Computed values

Calculations on orthorhombic Sr₂HfPbO₆ (Amm2) with GGA-PBEsol (remark: doubtful) yield a hole effective mass m_h* harmonically averaged over directions of 1.033 m_0.
With GFN1-xTB (tight binding), we obtain for tetragonal PtS (ε_biax = +2% in the (001) plane) (remark: doubtful: it relaxed to a cell whose proportions differ from the given one's by over 8%) an E_strain of 3.598 meV/atom and an average in-plane stress (σ_xx + σ_yy)/2 (tensile > 0) of 1.586 GPa.
With PBE+D3(BJ), we obtain for HfPtS4 (P2/m) an average nearest-neighbor distance at the 3-coordinate S site of 2.483 Å.
With r2SCAN+rVV10, we obtain for alpha-CsPbI₃ (Pm3̄m) a theoretical E_gap of 1.62 eV.
With GGA-PBEsol, we obtain for rhombohedral AgNbS₃ (R3c) (remark: without LO-TO splitting) an ω_max(Γ) of 431 cm^-1.
With GGA-PBE, we obtain for orthorhombic BaTiO₃ (Amm2) (ε_biax = -3% in the (010) plane) (remark: without LO-TO splitting) an ω_max(Γ) of 528 cm^-1. Experimentally, unstrained BaTiO3 (Amm2) has a highest zone-centre phonon of 532 cm⁻¹ (Raman scattering).
Calculations on a 2D slab of ordered W₀.₅Mo₀.₅Se₂ (ε_yy = +1.5%, other strain components zero, y in-plane and ⊥ shortest lattice vector) with GFN1-xTB (tight binding) (remark: without LO-TO splitting) yield an ω_max(Γ) of 305 cm^-1.
With GGA-PBE, we obtain for orthorhombic SnTi₂O₆ (C222) (remark: doubtful) a hole effective mass m_h* harmonically averaged over directions of 2.829 m_0.
Calculations on rhombohedral ZnTiCO (R3m) (ε_biax = +1.5% in the (101̄0) plane) with GGA-PBE yield a lattice strain Δd/d_0 of the (101̄0) planes of -1.334 %.
Calculations on tetragonal Cs₂LiAsI₆ (P4/mmm) (ε_biax = +3% in the (001) plane) with GGA-PBEsol yield an a of 5.875 Å, a c of 11.68 Å, a density of 4.567 g/cm³, a mean nearest-neighbour (NN) spacing of 3.085 Å, a minimum first-shell distance around Li of 2.937 Å and a longest center-to-vertex distance in the Li coordination polyhedron of 3.053 Å.
With LDA, we obtain for monoclinic HfRuV₂S₈ (P2/m) a N(E) within ~0.4 eV of E_F of 0.642 states/eV per atom.
Calculations on 10H-SiC (P3m1) with GGA-PBEsol yield an a of 3.084 Å, a c of 25.23 Å, a density of 3.204 g/cm³, a mean nearest-neighbour (NN) spacing of 1.888 Å, a minimum first-shell distance around C of 1.887 Å and a longest center-to-vertex distance in the C coordination polyhedron of 1.897 Å. In the lab, it shows a = 3.08, c = 25.18 Å (10H). In the lab, SiC (4H, P63mc) shows a density of 3.2 g/cm³.